Within PET-OMat-S (machine-learned potential), SrNiGe3 (I4mm, tetragonal) is found to have an average volume per atom of 19.5 Å^3/atom.
Within HSE06, CuSc2ZrO (P4/mmm, tetragonal) is found to have an average volume per atom of 16.4 Å^3/atom.
Within PET-OMat-S (machine-learned potential), NbTiSi (I4/mmm) is found to have an average volume per atom of 15.9 Å^3/atom.
Within r²SCAN, rock salt indium arsenide (Fm-3m, cubic) ((001) biaxial strain, ε = +1%) is found to have an average volume per atom of 23.3 Å^3/atom. As measured, unstrained InAs (F-43m) has a volume of 27.79 Å³/atom (diffraction).
Within LDA, Hf2AgNi (Amm2) is found to have an average volume per atom of 16.9 Å^3/atom.
Within rVV10, Ga2TeSe (P-6m2, hexagonal) (uniaxially strained by -1.2% along [11-20]) is found to have an average volume per atom of 28.3 Å^3/atom.
Within LDA, CdAlPS (R3m) is found to have an average volume per atom of 21.6 Å^3/atom.
Ba6Se3TeS2 (C2/m, monoclinic) ((001) biaxial strain, ε = -2%) was studied in PET-OMat-S (machine-learned potential), where its average volume per atom equals 36.3 Å^3/atom.
Cu2CdGeTe4 (I-42m, tetragonal) was studied in rev-vdW-DF2, where its average volume per atom equals 29.0 Å^3/atom.
CuAgMnSiTe4 (I-4, tetragonal) was studied in HSE06, where its average volume per atom equals 29.3 Å^3/atom.
Y3ZrO (Pm-3m) was studied in r²SCAN, where its average volume per atom equals 22.7 Å^3/atom.
Within r²SCAN, BaYPt2 (P4/mmm, tetragonal) is found to have an average volume per atom of 24.4 Å^3/atom.
A15 Mo3Ge was studied in PBEsol, where its average volume per atom equals 14.8 Å^3/atom.
Bi2Te2S (C2/m, monoclinic) was studied in rVV10, where its average volume per atom equals 32.8 Å^3/atom. In experiments on Bi2Te2S (R-3m), the volume is 32.48 Å³/atom (diffraction).
Ti4NbCo5 (P4/mmm) (at 4.5 GPa) was studied in r²SCAN, where its average volume per atom equals 13.3 Å^3/atom.
MgNiO2 (I41/amd, tetragonal) was studied in HSEsol (remark: not the ground state), where its average volume per atom equals 9.0 Å^3/atom.